Calculations on MgV2O5 [#63] (uniaxial strain ∥ [001]: +1.2%) with r2SCAN yield a unit cell dimension a of 3.645 Å, a lattice parameter b of 9.997 Å, a c lattice constant of 11.13 Å, a volumetric mass density of 3.377 g/cm3, a mean nearest-neighbor separation of 1.804 Å and a shortest center-to-vertex distance in the O coordination polyhedron of 1.633 Å. In experiments on MgV2O5 (Cmcm), a = 3.692 Å (X-ray diffraction, on the paper's own axes).

With r2SCAN, we obtain for mitrofanovite Pt3Te4 [#166] (under 1 GPa pressure) a unit cell dimension a of 4.000 Å, a c lattice constant of 36.19 Å, a volumetric mass density of 10.88 g/cm3, a mean nearest-neighbor separation of 2.644 Å, a shortest center-to-vertex distance in the Pt coordination polyhedron of 2.609 Å and a first-shell Pt bond distance (max.) of 2.738 Å. Measurements on Pt3Te4 (trigonal layered mitrofanovite, R-3m) at ambient pressure find a = 3.99, c = 35.4 Å (single crystal, hexagonal setting, synchrotron X-ray diffraction).

With r2SCAN, we obtain for Bi2AlS4I [#12] (under biaxial strain of -2% in the (001) plane) a unit cell dimension a of 11.91 Å, a lattice parameter b of 3.755 Å, a c lattice constant of 10.35 Å, a volumetric mass density of 5.611 g/cm3, a mean nearest-neighbor separation of 2.599 Å and a shortest center-to-vertex distance in the S coordination polyhedron of 2.377 Å.

With r2SCAN, we obtain for R-phase NiTi [#147] (uniaxial strain ∥ [0001]: +1%) a unit cell dimension a of 7.185 Å, a c lattice constant of 5.381 Å, a volumetric mass density of 6.620 g/cm3, a mean nearest-neighbor separation of 2.463 Å, a shortest center-to-vertex distance in the Ti coordination polyhedron of 2.388 Å and a first-shell Ti bond distance (max.) of 3.213 Å. Experimentally, unstrained NiTi (phase not stated) has a density of 6450 kg/m³. Experimentally, unstrained NiTi (P-3) has a = 7.341, c = 5.27 Å (diffraction).

With r2SCAN, we obtain for PdNi2B [#63] (under biaxial strain of -0.5% in the (001) plane) a unit cell dimension a of 2.951 Å, a lattice parameter b of 8.278 Å, a c lattice constant of 6.724 Å, a volumetric mass density of 9.489 g/cm3, a mean nearest-neighbor separation of 2.087 Å and a shortest center-to-vertex distance in the Pd coordination polyhedron of 2.255 Å.

Calculations on Mn2Cu9Sb [P4/mmm] with PBEsol yield a unit cell dimension a of 3.763 Å, a c lattice constant of 10.80 Å, a volumetric mass density of 8.727 g/cm3, a mean nearest-neighbor separation of 2.561 Å, a shortest center-to-vertex distance in the Mn coordination polyhedron of 2.538 Å and a first-shell Mn bond distance (max.) of 2.661 Å.

With r2SCAN+D3(BJ), we obtain for TiPtTe4 [#10] (under 6 GPa pressure) a unit cell dimension a of 5.654 Å, a lattice parameter b of 3.856 Å, a c lattice constant of 6.603 Å, a volumetric mass density of 8.690 g/cm3, a mean nearest-neighbor separation of 2.688 Å and a shortest center-to-vertex distance in the Ti coordination polyhedron of 2.697 Å.

With r2SCAN+D3(BJ), we obtain for C50H60N4S2 [#2] (under 4 GPa pressure) a unit cell dimension a of 6.608 Å, a lattice parameter b of 7.095 Å, a c lattice constant of 19.29 Å, a volumetric mass density of 1.490 g/cm3, a mean nearest-neighbor separation of 1.135 Å and a shortest center-to-vertex distance in the N coordination polyhedron of 1.156 Å. In experiments on C50H60N4S2 (P-1), a = 7.207, b = 7.742, c = 21.258 Å (293 K, X-ray diffraction, on the paper's own axes).

Calculations on Sc4C2SbAs [#187] (under biaxial strain of -1% in the (11-20) plane) with r2SCAN yield a unit cell dimension a of 3.411 Å, a c lattice constant of 13.45 Å, a volumetric mass density of 4.859 g/cm3, a mean nearest-neighbor separation of 2.450 Å, a shortest center-to-vertex distance in the As coordination polyhedron of 2.768 Å and a first-shell As bond distance (max.) of 2.782 Å.

Calculations on hexagonal Tb2O3 (under biaxial strain of +2% in the (0001) plane) with PBEsol yield a unit cell dimension a of 3.742 Å and a shortest center-to-vertex distance in the Tb coordination polyhedron of 2.237 Å.

With r2SCAN+D3(BJ), we obtain for C5H4N2O2 [#11] (under 2 GPa pressure) a unit cell dimension a of 5.743 Å, a lattice parameter b of 5.697 Å, a c lattice constant of 7.361 Å, a volumetric mass density of 1.832 g/cm3, a mean nearest-neighbor separation of 1.155 Å and a shortest center-to-vertex distance in the C coordination polyhedron of 1.075 Å. Measurements on C5H4N2O2 (P21/m) find a = 6.008, b = 6.352, c = 7.483 Å (single crystal, 293 K, single-crystal X-ray diffraction, on the paper's own axes).

Calculations on Cu6GaSb [#25] (under 15 GPa pressure) with r2SCAN yield a unit cell dimension a of 4.118 Å, a lattice parameter b of 5.270 Å, a c lattice constant of 4.471 Å, a volumetric mass density of 9.803 g/cm3, a mean nearest-neighbor separation of 2.513 Å and a shortest center-to-vertex distance in the Ga coordination polyhedron of 2.516 Å.

With r2SCAN, we obtain for BaSrRu2O6 [P63/mmc] (at 4 GPa) a unit cell dimension a of 5.621 Å, a c lattice constant of 9.316 Å, a volumetric mass density of 6.816 g/cm3, a mean nearest-neighbor separation of 2.140 Å, a shortest center-to-vertex distance in the O coordination polyhedron of 1.961 Å and a first-shell O bond distance (max.) of 1.990 Å.

With PBEsol, we obtain for MoIrCo6 [P4/mmm] a unit cell dimension a of 3.550 Å, a c lattice constant of 7.087 Å, a volumetric mass density of 11.93 g/cm3 and a mean nearest-neighbor separation of 2.505 Å.

With PBEsol, we obtain for CrPt4Ni3 [I4/mmm] (-2.4% uniaxial strain along [001]) a unit cell dimension a of 3.819 Å, a c lattice constant of 14.12 Å, a volumetric mass density of 16.26 g/cm3, a mean nearest-neighbor separation of 2.591 Å, a shortest center-to-vertex distance in the Ni coordination polyhedron of 2.588 Å and a first-shell Ni bond distance (max.) of 2.701 Å.

With r2SCAN, we obtain for PtNi3Cu3Al [#160] a unit cell dimension a of 4.053 Å, a c lattice constant of 19.94 Å, a volumetric mass density of 10.34 g/cm3 and a mean nearest-neighbor separation of 2.422 Å.

Calculations on PbSn2Mg2Te5 [#107] (uniaxial strain ∥ [110]: +3%) with HSE06 yield a unit cell dimension a of 4.503 Å, a c lattice constant of 30.78 Å, a volumetric mass density of 6.023 g/cm3, a mean nearest-neighbor separation of 2.983 Å, a shortest center-to-vertex distance in the Pb coordination polyhedron of 3.135 Å and a first-shell Pb bond distance (max.) of 3.235 Å.

With PBEsol, we obtain for TiGeSe [P4/nmm] a unit cell dimension a of 3.570 Å, a c lattice constant of 7.801 Å, a volumetric mass density of 6.664 g/cm3 and a mean nearest-neighbor separation of 2.630 Å.

With PBEsol, we obtain for FeCo3N [Pm-3m] a unit cell dimension a of 3.685 Å, a volumetric mass density of 8.184 g/cm3, a mean nearest-neighbor separation of 1.995 Å, a shortest center-to-vertex distance in the N coordination polyhedron of 1.843 Å and a first-shell N bond distance (max.) of 1.843 Å.

With r2SCAN, we obtain for Cu3AsS3Se [Cm] a unit cell dimension a of 7.571 Å, a lattice parameter b of 7.506 Å, a c lattice constant of 6.504 Å, a volumetric mass density of 4.846 g/cm3, a mean nearest-neighbor separation of 2.283 Å and a conventional unit cell angle β of 125.2 deg.

Calculations on C6Al2Cl10N2S4 [#2] (under 1.5 GPa pressure) with r2SCAN+D3(BJ) yield a unit cell dimension a of 6.720 Å, a lattice parameter b of 6.964 Å, a c lattice constant of 11.28 Å, a volumetric mass density of 2.204 g/cm3, a mean nearest-neighbor separation of 1.758 Å and a shortest center-to-vertex distance in the N coordination polyhedron of 1.338 Å. As measured, C6Al2Cl10N2S4 (P-1) has a = 7.202, b = 7.229, c = 11.284 Å (293 K, X-ray diffraction, on the paper's own axes).

Calculations on NbRuIrCu [Pmmm] with r2SCAN yield a unit cell dimension a of 3.617 Å, a lattice parameter b of 3.922 Å, a c lattice constant of 4.003 Å, a volumetric mass density of 13.15 g/cm3, a mean nearest-neighbor separation of 2.668 Å and a shortest center-to-vertex distance in the Nb coordination polyhedron of 2.668 Å.

Calculations on AlPSSe3 [P1] with HSE06 yield a unit cell dimension a of 5.836 Å, a lattice parameter b of 5.939 Å, a c lattice constant of 6.090 Å, a volumetric mass density of 3.463 g/cm3 and a mean nearest-neighbor separation of 2.172 Å.

Calculations on TiMn2Fe5 [#139] (under biaxial strain of +3% in the (001) plane) with r2SCAN (remark: doubtful) yield a unit cell dimension a of 3.686 Å, a c lattice constant of 15.76 Å, a volumetric mass density of 6.779 g/cm3, a mean nearest-neighbor separation of 2.606 Å, a shortest center-to-vertex distance in the Mn coordination polyhedron of 2.607 Å and a first-shell Mn bond distance (max.) of 2.682 Å.

Calculations on infinite-layer SrCuO2 [P4/mmm] with r2SCAN yield a unit cell dimension a of 3.906 Å, a c lattice constant of 3.449 Å, a volumetric mass density of 5.780 g/cm3, a mean nearest-neighbor separation of 2.116 Å, a shortest center-to-vertex distance in the Sr coordination polyhedron of 2.605 Å and a first-shell Sr bond distance (max.) of 2.605 Å. In the lab, it shows a = 3.93, c = 3.43 Å (tetragonal). In the lab, SrCuO2 (Cmcm) shows a density of 5.32 g/cm³ (single crystal, X-ray density).

With r2SCAN, we obtain for NbAu6Ag [#12] (uniaxial strain ∥ [001]: -2.4%) a unit cell dimension a of 9.097 Å, a lattice parameter b of 4.191 Å, a c lattice constant of 8.154 Å, a volumetric mass density of 16.50 g/cm3, a mean nearest-neighbor separation of 2.853 Å and a shortest center-to-vertex distance in the Ag coordination polyhedron of 2.886 Å.

Calculations on C4F6 [R-3m] (+2% biaxial strain in the (0001) plane) with HSE06+D3 yield a unit cell dimension a of 7.907 Å, a c lattice constant of 8.017 Å, a volumetric mass density of 1.859 g/cm3, a mean nearest-neighbor separation of 1.312 Å, a shortest center-to-vertex distance in the F coordination polyhedron of 1.342 Å and a first-shell F bond distance (max.) of 1.342 Å.

Calculations on SnPt2SSe5 [#156] with r2SCAN+rVV10 yield a unit cell dimension a of 3.728 Å, a c lattice constant of 16.84 Å, a volumetric mass density of 7.667 g/cm3 and a mean nearest-neighbor separation of 2.556 Å.

With r2SCAN, we obtain for ordered Al2Se2Te0.5S0.5 [#25] (under biaxial strain of -3% in the (100) plane) a unit cell dimension a of 7.217 Å, a lattice parameter b of 6.925 Å, a c lattice constant of 10.68 Å, a volumetric mass density of 3.630 g/cm3, a mean nearest-neighbor separation of 2.355 Å and a shortest center-to-vertex distance in the Al coordination polyhedron of 2.207 Å.

With PBEsol, we obtain for Ni5Ge [#65] a unit cell dimension a of 3.546 Å, a lattice parameter b of 10.36 Å, a c lattice constant of 3.506 Å, a volumetric mass density of 9.438 g/cm3 and a mean nearest-neighbor separation of 2.455 Å.

Calculations on Ta4Mo3 [#139] with r2SCAN yield a unit cell dimension a of 3.229 Å, a c lattice constant of 22.66 Å, a volumetric mass density of 14.22 g/cm3, a mean nearest-neighbor separation of 2.774 Å, a shortest center-to-vertex distance in the Mo coordination polyhedron of 2.762 Å and a first-shell Mo bond distance (max.) of 2.802 Å.

With HSE06+D3, we obtain for Hf3Br2Cl4 [#156] (under biaxial strain of -0.75% in the (0001) plane) a unit cell dimension a of 3.330 Å, a c lattice constant of 20.75 Å, a volumetric mass density of 6.974 g/cm3, a mean nearest-neighbor separation of 2.603 Å, a shortest center-to-vertex distance in the Br coordination polyhedron of 2.682 Å and a first-shell Br bond distance (max.) of 2.683 Å.